Simulation summary

[r²SCAN+rVV10] SrMnInP (P4/nmm) (remark: doubtful: it includes the strain energy of another functional's geometry): formation energy = -0.66 eV/atom
[PET-OMat-S (machine-learned potential)] Ti3Cu2Al (P4/mmm): bulk modulus = 117 GPa
[r2SCAN] Bi2WO6 (C2/m), -4.5% uniaxial strain along [010] (remark: doubtful): energy relative to the unstrained cell = 26.51 meV/atom
[r2SCAN] Ir₂CdGa (Fm-3m): formation energy = -0.06 eV/atom
[PBEsol] SnCd₅Se₃TeS₂ (Cm): formation energy = -0.45 eV/atom
[mBJ] Sr₂Sc₂O₅ (P4/mmm), uniaxially strained by -3% along [100], zero transverse strain: hole mass (harmonic mean over directions) = 1.317 m_e
[TASK] Ba₂CrNbO₆ (Fm-3m), +1.6% [111] uniaxial strain (remark: not the ground state; doubtful): electron effective mass = 0.49 m_e
[SevenNet-l3i5 (machine-learned potential)] CaRuPtSi₂ (I-4m2): shear modulus (Hill average) = 45.52 GPa, Young's modulus (Hill average) = 121.8 GPa, elastic constant C11 = 193.1 GPa, elastic constant C12 = 91.21 GPa, elastic constant C13 = 94.48 GPa, elastic constant C33 = 180.9 GPa
[HSE06] Pb₃Cd₃S₂Se₄ (P-3m1): computed smallest direct gap = 1.113 eV, hole mass (harmonic mean over directions) = 0.316 m_e
[optPBE-vdW] HgP₂ (R3m): elastic constant C33 = 23.07 GPa, elastic constant C44 = 2.64 GPa, Poisson's ratio (Hill average) = 0.260
[MACE-MPA-0 (machine-learned potential)] AuPd₂SnBi (P3m1): elastic constant C11 = 50.99 GPa, elastic constant C12 = 58.48 GPa, elastic constant C13 = 48.76 GPa, elastic constant C33 = 61.98 GPa, elastic constant C44 = 15.81 GPa
[HSE06] La₄TiZrO₁₀ (Amm2): onset of strong absorption (10 per μm) = 5.023 eV, reflectance at 589 nm = 10.87 %, refractive index at 589 nm = 1.983, extinction coefficient at 589 nm = 0.000, refractive index at 193 nm = 2.454, extinction coefficient at 193 nm = 0.426
[PBEsol] CsLuCdTe₃ (Cmcm): volume = 35.6 Å³/atom [measured: volume = 36.40 Å³/atom (293 K, diffraction)]
[DSH] Rb₃SbF₆ (R3), +2% (0001) biaxial strain: computed band gap = 8.43 eV
[HSE06+D3] chrysene (C₁₈H₁₂), external pressure of 0.5 GPa: electron effective mass = 1.18 m_e
[LDA] TaAl (Pm-3m): volume = 15.9 Å³/atom